1. alpha-GaN: DFT-PBEsol second-order elastic constant C33 382.9 GPa, second-order elastic constant C44 92.21 GPa, ν (Hill average) 0.259, empirical Vickers hardness estimate 16.34 GPa, polycrystalline P-wave velocity 7.375 km s⁻¹, isotropic aggregate VS 4.205 km s⁻¹ [experimental value: C33 398 GPa (single crystal, 300 K), C44 101 GPa (wurtzite), Poisson's ratio 0.23 (biaxial strain, survey of literature data, x-ray lattice strain), Vickers hardness 12 GPa (wurtzite, single crystal, 2 N load, average, as-grown, Vickers indentation), longitudinal speed of sound 8 km/s (wurtzite), transverse speed of sound 4.444 km/s (single crystal, average of measured single-crystal elastic constants)]
2. PbGeSSe in #31, +3% shear deformation between [001] and [100]: GLLB-SC theoretical direct gap Eg,dir 0.926 eV
3. Bi2S3 in R-3m: PBE+D3(BJ) ρ 6.707 g/cm^3, mean nearest-neighbour distance 2.778 Å, lattice constant a 4.013 Å, unit-cell parameter c 27.39 Å, mean first-shell distance at the S site 2.848 Å [experimental value: Bi2S3 (bismuthinite, Pnma): density 6.78 g/cm³]
4. CeOSe in #216: DFT (LDA) ρ 6.618 g/cm^3, mean nearest-neighbour distance 2.676 Å, lattice constant a 6.179 Å, avg. NN distance at the Se site (4 neighbors) 2.676 Å